YTaO4 (space group P-4m2), at 6 GPa by r2SCAN+SOC → computed band gap 2.83 eV [measured: YTaO4 (phase not stated) at ambient pressure: optical gap = 5.1 eV (absorbance spectrum)]
HfTiS4 (space group I-4m2, No. 119) by PBE+SOC → computed band gap 0.00 eV
Sn3Ge3Si2 (space group P3m1, No. 156), 6 GPa by DFT-PBE → computed band gap 0.00 eV
CuAlCl4 (cuprous aluminum tetrachloride) (space group Cmmm, No. 65), 6 GPa by LDA+U → computed band gap 2.50 eV [measured: CuAlCl4 (P-42c) at ambient pressure: optical gap = 4.3 eV (powder, diffuse reflectance edge)]
Li2O (lithium oxide) (space group Pn-3m, No. 224) by DFT-HSE06 → computed band gap 4.15 eV [measured: Li2O (Fm-3m): optical gap = 6.6 eV (optical absorption)]
ScB2N3 (space group P63/mcm, No. 193) by DFT-HSE06 → computed band gap 2.07 eV
Na2SnCPO7 (space group P21/m, No. 11) by DFT (LDA) → computed band gap 0.00 eV
ScInGaAlO6 (space group R3, No. 146), +3% biaxial strain in (0001), no Poisson relaxation by DFT-PBE → computed band gap 2.56 eV
AlTaO4 (aluminum tantalate) (space group Cmmm, No. 65), +1% (100) biaxial strain by HSE06@PBE → computed band gap 3.81 eV
ZnCdIn4O8 (space group F-43m) by DFT-HSE06 → computed band gap 2.66 eV
KAg2PS4 (space group I-42m, No. 121) by revPBE → computed band gap 1.33 eV [measured: optical gap = 2.92 eV (at an unstated temperature, from a Tauc plot)]
Sc2Al3In3O12 (space group R3, No. 146) by DFT-PBE → computed band gap 3.18 eV
YAlO3 (yttrium orthoaluminate) (space group R32, No. 155), 4 GPa by DFT-PBEsol → computed band gap 4.18 eV
Mg6S5Te (space group P3m1, No. 156) by DFT-PBEsol → computed band gap 1.22 eV
BaPbSn2O6 (space group Amm2, No. 38) by DFT-HSE06 → computed band gap 2.69 eV
AgPO3 (space group R3m) by GW (G0W0 from PBE) → computed band gap 3.34 eV